Simulation summary

With rVV10, we obtain for monoclinic AsOF in P2$_{1}$ a calculated band gap of 3.60 eV.
With LDA, we obtain for In2Al2PSb3 in R3m (-1% biaxial strain in the (0001) plane) a calculated band gap of 0.00 eV.
Calculations on monoclinic LaCN$_{2}$I in P2$_{1}$/m with HSE06 yield a calculated band gap of 3.17 eV.
Experimentally, ZnO (wurtzite, P63mc) has a band gap of 3.37 eV (bulk). With GW (G0W0@PBEsol), we obtain for graphitic zinc(II) oxide a calculated band gap of 2.39 eV.
With HSE06, we obtain for tetragonal BaCaAlAu$_{2}$ in I$\bar{4}$m2 (constrained to the BaCaMgAu$_{2}$ lattice) a calculated band gap of 0.00 eV.
Calculations on CO2 in R-3m (at 3 GPa) with DD-PBE0 yield a calculated band gap of 11.61 eV.
Calculations on orthorhombic Si$_{5}$C in Imm2 with GFN1-xTB (tight binding) (remark: doubtful: so small a gap may close between the k-points) yield a calculated band gap of 0.10 eV.
Calculations on C15b Laves phase MgCu$_{4}$Sn with HSE06 yield a calculated band gap of 0.00 eV.
In the lab, unstrained InSe (γ, R3m) shows a band gap of 1.29 eV. Calculations on rhombohedral indium monoselenide (ε_[1$\bar{1}$00] = +3%, uniaxial) with B3LYP yield a calculated band gap of 1.08 eV.
With r2SCAN, we obtain for rhombohedral ordered Si$_{0.3}$Ge$_{0.7}$ in R3m a calculated band gap of 0.59 eV.
Calculations on tetragonal AlHCl in I4/mmm (constrained to the InHCl lattice) with HSE06 yield a calculated band gap of 3.21 eV.
In the lab, Cd0.75Hg0.25Te (alloy, F-43m) shows an optical gap of 1.03 eV (film, electrodeposited, annealed at 300 C, optical absorption). Calculations on rhombohedral ordered Cd$_{0.75}$Hg$_{0.25}$Te in R3m with evGW0@r²SCAN yield a calculated band gap of 0.94 eV.
Calculations on rhombohedral Au$_{2}$AgZn$_{4}$ in R$\bar{3}$m with r2SCAN yield a calculated band gap of 0.00 eV.
In experiments on Cs2ZrCl6 (Fm-3m), the optical gap is 4.77 eV (nanostructure, UV-visible absorption onset). Calculations on Cs2ZrCl6 in P-3m1 (+1.5% uniaxial strain along [1-100], other dimensions held) with HSE06 yield a calculated band gap of 5.04 eV.
With PBEsol+DMFT, we obtain for orthorhombic La$_{2}$Ni$_{8}$SiGe in Immm a calculated band gap of 0.00 eV.
Calculations on trigonal CaMg$_{5}$P$_{4}$ in P$\bar{3}$m1 ((0001) in-plane biaxial strain of +0.8%) with r²SCAN+D3(BJ)-ATM yield a calculated band gap of 1.61 eV.